DFT results

Q: What does DFT-PBEsol give for Sn3Ge3Si2 (P3m1)?
A: The volume is 26.2 Å³ per atom.

Q: What does DFT-r2SCAN give for MgZnSn2O6 (No. 146)?
A: The volume is 11.3 Å³ per atom.

Q: What does DFT-PBEsol give for Ni4AgCuSn2 (No. 123) (-1% uniaxial strain parallel to [100])?
A: The volume is 13.5 Å³ per atom.

Task: estimate the PET-MAD-S 1.6 (machine-learned potential) result for PbBi (No. 166).
Answer: volume 31.8 Å³ per atom

Task: estimate the DFT-PBE result for cubic perovskite CaHfO3 (pressurized to 12 GPa).
Answer: volume 13.1 Å³ per atom

Q: What does PET-OMAD-S (machine-learned potential) give for Ba2LaTaO6 (No. 148) ((0001) in-plane biaxial strain of +4.5%)?
A: The volume is 17.0 Å³ per atom.

Task: estimate the PBE+U result for Ba3Eu2Hg5Sn (No. 187).
Answer: volume 34.7 Å³ per atom

Task: estimate the PET-OMat-S (machine-learned potential) result for Pb6W2O10Br3Cl (Amm2) (+1% uniaxial strain along [001]).
Answer: volume 20.2 Å³ per atom

Q: What does SevenNet-0 (machine-learned potential) give for B3PSb2 (No. 156) ((0001) in-plane biaxial strain of +2%)?
A: The volume is 16.8 Å³ per atom.

Q: What does DFT-PBEsol give for Cd2SSe (Pmn21)?
A: The volume is 26.5 Å³ per atom.

When K3SbS4 (Cmc21) is measured, the volume is 29.12 Å³/atom (diffraction).
Q: What does PET-OMAD-S+D3(BJ) (machine-learned potential) give for K3SbS4 (R3c)?
A: The volume is 26.1 Å³ per atom.

Q: What does DFT-PBEsol give for MgLaAlO4 (I4mm)?
A: The volume is 11.8 Å³ per atom.